DFT results

Crystal	Space group	Case	Method	Remark	Result	measured
chalcopyrite AGSe	I-42d	biaxially strained by -3.6% in the (001) plane	HSE06@PBE	-	calculated smallest direct gap 1.335 eV	unstrained AgGaSe2 (chalcopyrite, I-42d): band gap 1.74 eV (direct)
zinc-blende ZnS	-	-	DFT (PBEsol)	-	bulk modulus B0 78 GPa	bulk modulus 77.1 GPa
triclinic K2SnSe3	P-1	-	PET-OMat-S (machine-learned potential)	-	E_f -0.90 eV per atom	-
Cu2InAlTe4	I-4	-	DFT (PBEsol)	-	cell volume per atom 28.1 Å³/atom	-
trigonal Tl9Sb2AsS9	P3m1	+3% equibiaxial strain in (11-20), other strain components zero	revPBE	doubtful	orientationally averaged effective hole mass (harmonic average) 1.501 m_e	-
rhombohedral Sb2FeGaO6	R3	-	SevenNet-0 (machine-learned potential)	without LO-TO splitting	ω_max(Γ) 639 1/cm	-
rhombohedral Ta3W2C5	R-3m	biaxially strained by +3% in the (0001) plane	PET-MAD-S 1.6 (machine-learned potential)	-	strain energy per atom 25.52 meV/atom; ⟨σ∥⟩ (tension positive) 12.93 GPa	-
orthorhombic ordered AlP0.75As0.25	Amm2	biaxially strained by -1% in the (001) plane	DFT-LDA	-	average electron effective mass 0.31 m_e	-
monoclinic SnPtS4	C2/m	biaxially strained by +1.5% in the (001) plane	PET-MAD-S 1.6+D3(BJ) (machine-learned potential)	-	strain energy per atom 3.105 meV/atom; ⟨σ∥⟩ (tension positive) 1.553 GPa	-
Bi2ScAlO6	P4/mmm	-	PET-OMAD-S (machine-learned potential)	-	cell volume per atom 11.8 Å³/atom	-
K4ZnP2	C2221	-	TPSS	-	average electron effective mass 0.26 m_e	-
tetragonal Sc3Ti2N3O4	I-4m2	-	SevenNet-l3i5 (machine-learned potential)	without LO-TO splitting	ω_max(Γ) 832 1/cm	-
monoclinic CSi3	C2	-	DFT (PBE)	-	E_f 0.39 eV per atom	-
rhombohedral Mn4SSeTe2	R3m	-	MACE-MPA-0 (machine-learned potential)	-	single-crystal elastic constant C44 11.93 GPa; Hill-averaged Poisson ratio 0.322; vL (polycrystal) 3.639 km s⁻¹; isotropic aggregate VS 1.863 km s⁻¹; Debye temperature derived from elastic moduli 203.0 K	-
BaSrZrTiO6	Pmm2	+0.75% uniaxial strain along [001]	DFT (PBE)	-	calculated smallest direct gap 2.477 eV	-
rhombohedral BaFe2As2O8	R-3	-	PBE+U	-	cell volume per atom 14.0 Å³/atom	-